Calculated properties

According to PBEsol+DMFT at 600 K, paramagnetic, MgMnVTe₃ (P6̄m2, #187) (double counting: following, kelvin: 600) has a paramagnetic DFT+DMFT gap of 0.3 eV, a largest screened local moment along one axis from paramagnetic DMFT of 4.8 Bohr magnetons and a largest equal-time local moment ⟨m_z²⟩^(1/2) from dynamical mean-field theory (DMFT) of 4.79 Bohr magnetons.
At the DFT-r2SCAN level, Tl3Zn2F7 (I4/mmm) shows a theoretical band gap Eg of 4.17 eV.
At the r²SCAN+rVV10 level, Mn₃VO₃F₃ (R3, #146) shows a crystallographic density Dx of 4.57 g/cm³, an E_hull (compound itself excluded from the hull) of 86 meV/atom and an E_coh of 5.14 eV per atom.
At the DFT-r2SCAN level, Cr₂BeB₂ (P4/mbm, #127) shows a theoretical band gap Eg of 0.00 eV.
Experiment gives AgBiSe2 (R-3m) a volume of 24.77 Å³/atom (diffraction). According to r²SCAN+rVV10, AgBiSe₂ (P3̄m1, #164) has an atomic volume of 24.8 A^3/atom.
According to r²SCAN+rVV10, Cd₃P₂ (Pn3̄m, #224) has a magnetic moment of 0.00 Bohr magnetons per atom.
According to DFT-r2SCAN, Mn₆FeAlSi₂ (P2₁, #4) (remark: the magnetic order is undecided) has a magnetic moment of 0.38 Bohr magnetons per atom.
At the DFT-PBE level, DyPdSn₂ (Cmcm, #63) shows an atomic volume of 23.0 A^3/atom.
At the r²SCAN+rVV10 level, Ge5F12 (P21/c) shows a crystallographic density Dx of 4.07 g/cm³, an E_hull (compound itself excluded from the hull) of 6 meV/atom and an E_coh of 4.17 eV per atom.
At the r²SCAN+rVV10 level, Ba₂AgTa₃O₁₀ (C2/m, #12) shows a crystallographic density Dx of 7.73 g/cm³ and an E_coh of 6.80 eV per atom.
At the r²SCAN+U level, KLaFeO3Cl (P4/nmm) shows a maximum on-site magnetic moment of 3.59 Bohr magnetons, a μ_0M_s of 0.00 T and a ferromagnetic stabilization energy relative to the lowest competing magnetic order of -91 meV per magnetic atom.
Experimentally, HfB2 (P6/mmm) has a bulk modulus of 210 GPa (298 K, derived from measured Young's and shear moduli; common value for TiB2, ZrB2 and HfB2). According to DFT-PBE, AlB2-type HfB₂ has a bulk modulus K of 250 GPa.